First-principles data

Cu5AuAg2 (Cmmm); r²SCAN; cell parameter a 7.416 Å; b 7.717 Å; c-axis length 3.850 Å; calculated density 11.01 g/cm³; average nearest-neighbor distance 2.636 Å
AgZnNbO4 (I-4), -0.75% biaxial strain in the (001) plane; HSE06; cell parameter a 5.185 Å; c-axis length 8.773 Å; calculated density 4.649 g/cm³; average nearest-neighbor distance 1.937 Å; minimum first-shell coordination distance d_min of Ag 2.392 Å; maximum first-shell bond length around silver 2.392 Å
PdNiY2Si (Imm2); r²SCAN; cell parameter a 4.127 Å; b 8.532 Å; c-axis length 5.384 Å; calculated density 6.500 g/cm³; average nearest-neighbor distance 2.630 Å
Ge2TeSe6 (C2/m), +0.8% (010) biaxial strain; r2SCAN+rVV10; cell parameter a 16.35 Å; b 3.692 Å; c-axis length 7.678 Å; calculated density 5.525 g/cm³; average nearest-neighbor distance 2.596 Å; minimum first-shell coordination distance d_min of Te 2.775 Å
Cd5FeY (P4/mmm), +1.6% (110) biaxial strain; GGA-PBEsol (remark: not the ground state); cell parameter a 4.628 Å; c-axis length 7.120 Å; calculated density 7.699 g/cm³; average nearest-neighbor distance 2.842 Å; minimum first-shell coordination distance d_min of Cd 2.721 Å; maximum first-shell bond length around cadmium 3.325 Å
CaGe2P2 (R-3m), +1.6% biaxial strain in the (0001) plane; r²SCAN; cell parameter a 3.881 Å; c-axis length 24.32 Å; calculated density 3.883 g/cm³; average nearest-neighbor distance 2.603 Å; minimum first-shell coordination distance d_min of Ca 2.923 Å; maximum first-shell bond length around calcium 2.923 Å
ZnZrMg (P4/nmm); r²SCAN; cell parameter a 3.121 Å; c-axis length 12.01 Å; calculated density 5.133 g/cm³; average nearest-neighbor distance 2.855 Å
ordered GaTe0.5S0.5 (R3m), -3% strain applied along the [1-100] axis; HSE06+D3; cell parameter a 3.775 Å; c-axis length 24.77 Å; calculated density 4.784 g/cm³; average nearest-neighbor distance 2.442 Å; minimum first-shell coordination distance d_min of Ga 2.375 Å; maximum first-shell bond length around gallium 2.597 Å
Cr2Ta5 (R-3m); r²SCAN; cell parameter a 4.528 Å; c-axis length 19.12 Å; calculated density 14.80 g/cm³; average nearest-neighbor distance 2.629 Å; minimum first-shell coordination distance d_min of Ta 2.596 Å; maximum first-shell bond length around tantalum 3.211 Å
SrFeAlSe4 (P4/nbm), at 1 GPa; GGA-PBEsol; cell parameter a 7.602 Å; c-axis length 6.012 Å; calculated density 4.649 g/cm³; average nearest-neighbor distance 2.502 Å; minimum first-shell coordination distance d_min of Al 2.403 Å; maximum first-shell bond length around aluminum 2.403 Å
InZnF6 (R-3), +2.4% strain applied along the [0001] axis; r²SCAN; cell parameter a 5.032 Å; c-axis length 14.34 Å; calculated density 4.662 g/cm³; average nearest-neighbor distance 1.959 Å; minimum first-shell coordination distance d_min of In 2.077 Å; maximum first-shell bond length around indium 2.077 Å
Ti2Au2AlTl (P-4m2); HSE06; cell parameter a 4.372 Å; c-axis length 6.208 Å; calculated density 10.09 g/cm³; average nearest-neighbor distance 2.658 Å
Al3Zn2NiY3 (P-62m), +1% strain applied along the [0001] axis; r²SCAN; cell parameter a 6.960 Å; c-axis length 4.184 Å; calculated density 5.081 g/cm³; average nearest-neighbor distance 2.717 Å; minimum first-shell coordination distance d_min of Zn 2.762 Å; maximum first-shell bond length around zinc 2.977 Å
Co2La2Mg (Cmmm), -1.2% strain applied along the [001] axis; GGA-PBEsol; cell parameter a 3.917 Å; b 14.53 Å; c-axis length 3.990 Å; calculated density 6.140 g/cm³; average nearest-neighbor distance 2.692 Å; minimum first-shell coordination distance d_min of Mg 3.075 Å
Ga2IrO6 (Pnnm), -2% strain applied along the [100] axis; r²SCAN; cell parameter a 4.411 Å; b 5.177 Å; c-axis length 8.408 Å; calculated density 7.398 g/cm³; average nearest-neighbor distance 1.933 Å; minimum first-shell coordination distance d_min of Ir 1.924 Å
C4H8Cl2N8Zn (P2_1/c); r2SCAN+D3(BJ); cell parameter a 4.881 Å; b 14.24 Å; c-axis length 15.19 Å; calculated density 1.918 g/cm³; average nearest-neighbor distance 1.239 Å; β (conventional cell) 92.00 degrees [experiment: a = 4.931, b = 14.616, c = 15.503 Å (single crystal, 293 K, single-crystal X-ray diffraction, on the paper's own axes)]
Ni5Pr (P6/mmm); GGA-PBEsol; cell parameter a 4.787 Å; c-axis length 3.927 Å; calculated density 9.254 g/cm³; average nearest-neighbor distance 2.458 Å; minimum first-shell coordination distance d_min of Pr 2.764 Å; maximum first-shell bond length around praseodymium 3.096 Å [experiment: a = 4.948, c = 3.973 Å (CaCu5 type), density = 8.55 g/cm³ (CaCu5 type, X-ray density from lattice constants)]
SbBPAs (R3m); r2SCAN+rVV10; cell parameter a 3.173 Å; c-axis length 25.64 Å; calculated density 5.312 g/cm³; average nearest-neighbor distance 2.137 Å
LaScO2Se (Cmcm), +3.6% uniaxial strain along [100]; HSE06; cell parameter a 5.660 Å; b 12.16 Å; c-axis length 5.334 Å; calculated density 5.332 g/cm³; average nearest-neighbor distance 2.353 Å; minimum first-shell coordination distance d_min of La 2.417 Å
Y3ScPt4Ag4 (Cm), +2.4% uniaxial strain along [100]; r²SCAN; cell parameter a 9.263 Å; b 11.05 Å; c-axis length 5.208 Å; calculated density 10.60 g/cm³; average nearest-neighbor distance 2.799 Å; minimum first-shell coordination distance d_min of Y 2.841 Å
Ge2Si3C7 (Amm2), under an applied pressure of 2 GPa; r2SCAN+rVV10; cell parameter a 6.435 Å; b 2.910 Å; c-axis length 16.47 Å; calculated density 3.376 g/cm³; average nearest-neighbor distance 1.616 Å; minimum first-shell coordination distance d_min of Ge 1.776 Å
AlNiPt2Co2 (C2/m), +3% strain applied along the [001] axis; GGA-PBEsol; cell parameter a 8.265 Å; b 3.627 Å; c-axis length 5.372 Å; calculated density 13.01 g/cm³; average nearest-neighbor distance 2.550 Å; minimum first-shell coordination distance d_min of Al 2.537 Å
NiCo4Fe4Mn (P4mm), +1.5% strain applied along the [110] axis; GGA-PBEsol; cell parameter a 2.460 Å; c-axis length 17.47 Å; calculated density 9.002 g/cm³; average nearest-neighbor distance 2.436 Å; minimum first-shell coordination distance d_min of Ni 2.453 Å; maximum first-shell bond length around nickel 2.509 Å
Ag5PO4F2 (Amm2), +1.5% strain applied along the [100] axis; HSE06; cell parameter a 6.911 Å; b 9.118 Å; c-axis length 5.545 Å; calculated density 6.390 g/cm³; average nearest-neighbor distance 1.998 Å; minimum first-shell coordination distance d_min of F 2.326 Å